Simulation summary

| crystal | symmetry | case | measured | functional | remark | result |
|---|---|---|---|---|---|---|
| Cd2SSe | P-4m2 | -1% uniaxial strain along [001] | - | rev-vdW-DF2 | - | V/N 27.7 Å³ per atom |
| SiGe | R-3m | - | Si0.5Ge0.5 (alloy, amorphous): optical gap 1.43 eV (film, hydrogenated a-Si,Ge:H, about 50 at.% Ge, magnetron sputtered, Tauc plot) | DFT (PBE) | - | theoretical bandgap energy 0.40 eV |
| rock salt TiC | Fm-3m | +3.38% shear deformation between [110] and [001] | - | MACE-MPA-0 (machine-learned potential) | without LO-TO splitting | maximum zone-center phonon frequency (no LO-TO splitting) 461 cm⁻¹ |
| L12 Zr3Al | - | - | - | DFT (PBEsol) | - | DOS within ~0.2 eV of EF 0.720 states/eV per atom; Fermi velocity averaged over the Fermi surface 3.411 10⁵ m/s; free-carrier plasma energy averaged over all directions 3.801 eV; product of resistivity and electron mean free path, averaged over directions 14.51 10⁻¹⁶ Ω m² |
| rutile SnO2 | - | -1% biaxial strain parallel to (001) | unstrained SnO2 (P42/mnm): electron mass 0.3 m_e (density-of-states) | PBEsol+SOC | - | electron effective mass m* 0.18 m_0 |
| cubic KTaO3 | - | +1% biaxial strain parallel to (001) | unstrained KTaO3 (Pm-3m): smallest direct gap 4.15 eV (295 K, spectroscopic ellipsometry) | HSE06@PBE | - | theoretical minimum vertical band gap 4.504 eV |
| zinc blende ZnS | F-43m | at p = 5 GPa | ZnS (F-43m) at ambient pressure: volume 19.78 Å³/atom (diffraction) | rSCAN | - | V/N 18.4 Å³ per atom |
| HfSiC2 | P3m1 | - | - | DFT (PBEsol) | - | crystallographic density Dx 7.387 g/cm³; average nearest-neighbor distance 1.945 Å; a 3.356 Å; lattice parameter c 5.313 Å; average distance from the Hf site to its 4 nearest neighbors 2.110 Å |
| antifluorite Na2Se | Fm-3m | +1% biaxial strain in the (001) plane | unstrained Na2Se (Fm-3m): volume 26.31 Å³/atom (diffraction) | DFT (PBE) | - | V/N 27.0 Å³ per atom |
| cristobalite-type BAsO4 | - | at p = 3 GPa | - | MS2 | - | electron effective mass m* 0.64 m_0 |
| TiWAl2 | P4/mmm | - | - | PET-MAD-S 1.6 (machine-learned potential) | - | bulk elastic modulus 147 GPa |
| K | Im-3m | -0.8% biaxial strain in the (110) plane | unstrained K (Im-3m): resistivity 6.15 μΩ cm (273 K) | DFT (PBEsol) | - | ρ(300 K) 5.6 μΩ·cm |